Simulation summary

With revTPSS, we obtain for Si3Ge2Sn (Imm2) (remark: doubtful: it includes the strain energy of another functional's geometry) an enthalpy of formation of 0.10 eV per atom.
Calculations on SnGeSi2O8 (Cmmm) with PBEsol yield an electron effective mass m* of 0.30 m0.
Calculations on SiGe (P3m1) with LDA yield a lowest zone-center optical phonon frequency (negative if imaginary) of 57.30 cm⁻¹.
Calculations on Sn5ZrN8 (R-3m) with PET-MAD-S 1.6+D3(BJ) (machine-learned potential) yield an elastic tensor component C44 of 90.47 GPa, a ν (Hill average) of 0.274, a v_L (polycrystal) of 6.715 km/s, a polycrystalline transverse sound velocity of 3.746 km/s and a θ_D from elastic constants of 526.3 K.
Calculations on Ca2HgPb (Fm-3m) (on the lattice of Ca2HgGe) with LDA (remark: without LO-TO splitting) yield a maximum zone-center phonon frequency (no LO-TO splitting) of 211 cm⁻¹.
With RS-DDH+SOC, we obtain for GaRb4I5 (I4) a calculated band gap of 5.12 eV.
With PBEsol, we obtain for TaZrMn4 (F-43m) (on the lattice of HfZrMn4) a net spin moment of 0.52 μB/atom.
With GLLB-SC, we obtain for silver aluminum sulfide (R-3m) (-1.2% uniaxial deformation along [1-100]) a calculated band gap of 2.93 eV. Measurements on unstrained AgAlS2 (chalcopyrite, I-42d) find a band gap of 3.13 eV.
With HSE06, we obtain for MgCdZnS3 (R3m) a calculated direct gap E_g,dir of 2.864 eV.
With PBEsol, we obtain for InLiP (P-3m1) a cell volume per atom of 20.6 Å³ per atom.
With rVV10, we obtain for TiMo2S3Se3 (R3) (lattice parameters set to Zr2TiS3Se3 values) (remark: without LO-TO splitting) a maximum zone-center phonon frequency (no LO-TO splitting) of 274 cm⁻¹.
With LDA, we obtain for CuInSnS4 (I-4) a calculated band gap of 0.57 eV. Experimentally, CuInSnS4 (I-4) has a band gap of 1.4 eV (nanostructure, UV-vis absorption).
With r²SCAN, we obtain for Al3Ga2As5 (R3m) (4 GPa) a lowest zone-center optical phonon frequency (negative if imaginary) of 49.55 cm⁻¹, an orientationally averaged electronic relative permittivity ε_r,∞ of 9.102 and a n_∞ (orientational average) of 3.017.
Calculations on ScAl4Sb3P2 (P1) with PBEsol yield an average distance from Sb to its 4 nearest neighbors of 2.699 Å.
With r²SCAN, we obtain for CdBr3 (C2) (remark: doubtful: it relaxed to a cell whose proportions differ from the given one's by over 8%) a static k value of 6.7.
Calculations on MgIn2GeN4 (I-42m) with PBEsol (remark: without LO-TO splitting) yield a maximum zone-center phonon frequency (no LO-TO splitting) of 677 cm⁻¹.
With HSE06, we obtain for Ga2Se2Te (I41md) (biaxially strained by -4.5% in the (110) plane) a (110) out-of-plane strain of 3.358 %.
With rSCAN, we obtain for PdSrAs (P63/mmc) a cell volume per atom of 23.8 Å³ per atom.
Calculations on Ag4KCsRb2S4 (C2/m) (biaxially strained by +1% in the (100) plane) with evGW0@r2SCAN yield a calculated band gap of 1.29 eV.
Calculations on BSi2As (I-42d) with PBEsol yield a modulus of rigidity (Hill average) of 83.52 GPa, a Young's modulus (Voigt–Reuss–Hill average) of 200.5 GPa, an elastic tensor component C11 of 197.7 GPa, an elastic tensor component C12 of 67.70 GPa, an elastic tensor component C13 of 70.15 GPa and an elastic tensor component C33 of 191.4 GPa.
With r²SCAN, we obtain for NiMoNbTa (F-43m) a mean density of states in a window of roughly ±0.2 eV centred on E_F of 1.125 states/eV per atom, an average v_F of 3.190 10⁵ m/s, a Drude plasma energy ħω_p averaged over directions of 5.497 eV and a ⟨ρλ⟩ (orientational average) of 6.471 10⁻¹⁶ Ω m².
Calculations on hexagonal zinc telluride (P63mc) (under +1.12% shear between [1-100] and [11-20]) with PBEsol yield a lowest zone-center optical phonon frequency (negative if imaginary) of 41.71 cm⁻¹, a Tr(κ_L)/3 at 300 K of 17.31 W m⁻¹ K⁻¹, a lattice thermal conductivity perpendicular to the c axis at 300 K of 17.48 W m⁻¹ K⁻¹, a lattice thermal conductivity κ_L along c at 300 K of 16.96 W m⁻¹ K⁻¹ and an average κ_L at 300 K (isotopically pure) of 17.95 W m⁻¹ K⁻¹. Experimentally, unstrained ZnTe (F-43m) has a thermal conductivity of 0.18 W/(cm K) (300 K, lattice part) and a thermal conductivity of 18 W/(m K) (300 K). Experimentally, unstrained ZnTe (cubic, F-43m) has a thermal conductivity of 0.18 W/(cm K) (300 K).
With r2SCAN+rVV10+SOC, we obtain for magnesium polonide (F-43m) an electron effective mass m* of 0.09 m0.
With PBEsol, we obtain for Zn3Pt2Ca (P6/mmm) an elastic tensor component C33 of 251.4 GPa, an elastic tensor component C44 of 49.86 GPa, a Drude plasma energy ħω_p averaged over directions of 6.212 eV, a ħω_p,ab of 4.883 eV, an ω_p ∥ c of 8.250 eV and a ⟨ρλ⟩ (orientational average) of 11.46 10⁻¹⁶ Ω m².